At the GW (G0W0 from r²SCAN) level, Ba2ZrTiO6 (Fm-3m) shows a calculated lowest direct bandgap of 4.16 eV, a Z_VBM of 0.75, a quasiparticle weight at the conduction band minimum of 0.77, a calculated band-gap energy (incl. SOC) of 4.14 eV and a calculated lowest direct energy gap with spin–orbit effects of 4.14 eV. In the lab, Ba2ZrTiO6 (alloy, Pm-3m) shows a band gap of 3.3 eV (diffuse reflectance).
At the hybrid DFT (HSE06) level, Ba4(HF2)(PF6)3F4 (P-1) shows a calculated lowest direct bandgap of 8.54 eV and a calculated band-gap energy (incl. SOC) of 8.53 eV.